Computed values

Q: What does PBEsol give for Mn2IrPd in C2/m?
A: The net moment is 0.00 μB/atom.

Q: What does EAM (force field) give for FePt2Ni9 in P4/mmm?
A: The volume is 11.3 Å³/atom.

Task: estimate the MACE-MPA-0 (machine-learned potential) result for In3Te2S in P-3m1.
Answer: energy of formation -0.33 eV/atom

Task: estimate the PBE+D3(BJ) result for BiPF10 in P-1 (+3% biaxial strain in the (010) plane).
Answer: lattice constant a 5.344 Å, lattice constant b 5.353 Å, lattice constant c 7.593 Å, density 3.777 g/cm³, mean distance to the nearest neighbour 1.790 Å and shortest distance from Bi to its first shell of neighbours 1.987 Å

Task: estimate the PET-OMat-S (machine-learned potential) result for Ba2CuTeSe6 in I4/m.
Answer: elastic constant C11 75.66 GPa, elastic constant C12 69.07 GPa, elastic constant C13 11.38 GPa, elastic constant C33 54.23 GPa and elastic constant C44 7.09 GPa

Task: estimate the PBEsol result for Cd4Zn4Te7Se in P3m1.
Answer: hole mass (harmonic mean over directions) 0.183 m_e

Task: estimate the PET-OMat-S (machine-learned potential) result for W3Ni in Pm-3m (remark: without LO-TO splitting).
Answer: top optical phonon 223 cm-1

Q: What does PBEsol give for Al6P5As in P-4m2 (at 2 GPa)?
A: The change in volume is -2.236 %.

Q: What does PBEsol give for TaNbC2 in C2/c?
A: The energy of formation is -0.66 eV/atom.

Q: What does PBEsol give for MgCdZn4O6 in P3m1 (+1.5% uniaxial strain along [1-100], other dimensions held) (remark: doubtful: the gap is so narrow that the bands may be inverted)?
A: The mean electron mass is 0.14 m_e.

Task: estimate the PBEsol result for 14H-SiC in P3m1 (-1.6% biaxial strain in the (0001) plane).
Answer: computed band gap 1.60 eV
When unstrained SiC (phase not stated) is measured, the band gap is 2.3 eV (298 K, one of two polymorphs).

Q: What does HSE06@PBE give for La2Zr2O7 in Fd-3m (-2.4% uniaxial strain along [001])?
A: The computed smallest direct gap is 5.551 eV.

Q: What does PBEsol give for La2ZnGe3Si3 in Amm2?
A: The energy of formation is -0.40 eV/atom.

Task: estimate the PBE result for PdCu3InBi in P-6m2 (at 4 GPa) (remark: doubtful).
Answer: density of states within about 0.2 eV of the Fermi level 0.316 states/eV per atom

Q: What does MACE-MPA-0 (machine-learned potential) give for La2AlGaSe6 in P4/mmm (remark: without LO-TO splitting)?
A: The top optical phonon is 306 cm-1.

Q: What does PBEsol give for CuCo2Ni in P4/mmm?
A: The computed band gap is 0.00 eV.

Task: estimate the LDA+U result for Ba2FeNbO6 in P4/mmm (+3% biaxial strain in the (001) plane) (remark: not the ground state).
Answer: volume 13.6 Å³/atom

Q: What does PBEsol give for Ruddlesden–Popper Ba3Sn2O7?
A: The density is 6.850 g/cm³, the mean distance to the nearest neighbour is 2.232 Å, the lattice constant a is 4.147 Å, the lattice constant c is 21.47 Å and the mean distance from the Sn site to its 6 nearest neighbours is 2.072 Å.
As measured, it has a = 4.129, c = 21.46 Å (powder).

Task: estimate the PET-MAD-S 1.6 (machine-learned potential) result for ZrZn3 in Fm-3m.
Answer: elastic constant C44 24.00 GPa, Poisson's ratio (Hill average) 0.373, longitudinal speed of sound in a polycrystal 4.072 km/s, transverse speed of sound in a polycrystal 1.835 km/s and elastic Debye temperature 244.6 K

Task: estimate the PBE result for LaCrNi2Tl6 in Pmmn.
Answer: largest spin moment on one atom 3.540 μB

Q: What does revPBE give for CaPbS2 in P4/mmm?
A: The hole mass (harmonic mean over directions) is 0.148 m_e.

Q: What does PBE give for ReWS4 in P-6m2?
A: The density of states within about 0.2 eV of the Fermi level is 0.592 states/eV per atom.

Task: estimate the vdW-DF result for AgO4I in I-42m (+2% biaxial strain in the (001) plane).
Answer: lowest optical phonon at the zone centre (negative if imaginary) 67.45 cm⁻¹

Task: estimate the EAM (force field) result for Fe3Co8Pd in P2/m (+1% biaxial strain in the (010) plane).
Answer: energy relative to the unstrained cell 0.461 meV/atom and mean in-plane stress, positive in tension 0.619 GPa

Q: What does PBE give for MgSnO3 (magnesium metastannate) in C2/m?
A: The mean distance from the Sn site to its 4 nearest neighbours is 2.048 Å.

Q: What does PBEsol give for Na5InSe2S2 in P2_1 (+0.5% uniaxial strain along [001])?
A: The mean electron mass is 0.23 m_e.

Q: What does r2SCAN+rVV10 give for VOCl (vanadium(III) oxychloride) in Pmmn (+1.5% biaxial strain in the (001) plane)?
A: The net moment is 0.67 μB/atom.

Task: estimate the r2SCAN+rVV10 result for CuGaO2 (copper gallium oxide) in Cmc2_1 (+4.5% biaxial strain in the (010) plane, other dimensions held).
Answer: computed band gap 0.00 eV
As measured, unstrained CuGaO2 (delafossite) has an optical gap of 3.6 eV (direct absorption edge).

Task: estimate the PBE result for HfTi2NbN4 in P2/m.
Answer: lattice constant a 5.352 Å, lattice constant b 3.088 Å, lattice constant c 5.365 Å, density 8.400 g/cm³, mean distance to the nearest neighbour 2.168 Å and β of the conventional cell 109.4 °

Q: What does PBE+D3(BJ) give for CdSnS2 in R3m (+1.5% uniaxial strain along [1-100], other dimensions held)?
A: The mean distance to the nearest neighbour is 2.550 Å, the shortest distance from Cd to its first shell of neighbours is 2.455 Å and the longest distance from Cd to its first shell of neighbours is 2.456 Å.

Task: estimate the PBEsol result for LaLuIn2O6 in R32 (on the lattice of LaBiIn2O6) (remark: without LO-TO splitting).
Answer: top optical phonon 594 cm-1

Task: estimate the PET-MAD-S 1.6 (machine-learned potential) result for Ba4ScNbSe8 in C2/m.
Answer: volume 30.6 Å³/atom